Calculated properties

lanthanum tin oxide La2SnO (P4/nmm, tetragonal); r2SCAN; calculated bandgap energy: 0.00 eV
calcium tin nitride CaSnN2 (Pna21, orthorhombic); HSE06; calculated bandgap energy: 2.47 eV [experimental value: CaSnN2 (R-3m): band gap 2.3 eV (UV-vis diffuse reflectance)]
gadolinium zinc silicide GdZnSi3 (Cmmm, orthorhombic); r2SCAN+rVV10; calculated bandgap energy: 0.00 eV
pyrite-type MgTe2; an optimally tuned hybrid with spin-orbit coupling; calculated bandgap energy: 1.97 eV
strontium lutetium copper selenide SrLuCuSe3 (Cmcm, orthorhombic); an optimally tuned hybrid with spin-orbit coupling; calculated bandgap energy: 2.37 eV
HoTaO4 (C2/c); HSE06 (remark: 4f levels left out); calculated bandgap energy: 5.75 eV
Hf-V-Ga compound HfV2Ga4 (I4/mmm, tetragonal); r2SCAN; calculated bandgap energy: 0.00 eV [experimental value: band gap 0 eV (a metal, no gap)]
neodymium gallium oxide Nd3GaO6 (Cmc21, orthorhombic); HSE06 (remark: 4f levels left out); calculated bandgap energy: 5.29 eV
gold aluminum selenide AuAlSe2 (I-42d, tetragonal); G0W0 with spin-orbit coupling; calculated bandgap energy: 1.27 eV
tin telluride Sn2Te5 (R-3m, rhombohedral); HSE06; calculated bandgap energy: 0.00 eV
rubidium aluminum sulfide RbAlS3 (Cc, monoclinic); G0W0 with spin-orbit coupling; calculated bandgap energy: 4.77 eV
Ce-Fe-Al compound CeFe2Al8 (Pbam, orthorhombic); r2SCAN; calculated bandgap energy: 0.00 eV